First-principles data

TeS in P1
functional: GW (G₀W₀@r2SCAN)
calculated widest gap in the density of states around EF: 1.105 eV
calculated ε(lowest unoccupied) − ε(highest occupied): 1.105 eV

Gd2Ge2O7 in P1, Si dopant on a Ge site (site 4 of 4), 1 in 8
functional: DFT-HSE06
calculated widest gap in the density of states around EF: 5.582 eV
calculated ε(lowest unoccupied) − ε(highest occupied): 5.582 eV
net μ_spin per cell: 56 μ_B
maximum local spin moment: 6.848 μ_B

SnGa2I6 in R3
functional: DD-PBE0
calculated widest gap in the density of states around EF: 3.090 eV
calculated ε(lowest unoccupied) − ε(highest occupied): 3.090 eV

α-cristobalite GeO2 in P41212, neutral Ge vacancy, 24-atom cell
functional: DFT-HSE06
calculated widest gap in the density of states around EF: 2.713 eV
calculated ε(lowest unoccupied) − ε(highest occupied): 2.713 eV
net μ_spin per cell: 4 μ_B
maximum local spin moment: 0.875 μ_B
experimental value: undoped GeO2 (rutile, P42/mnm): band gap = 4.68 eV (10 K, optical absorption)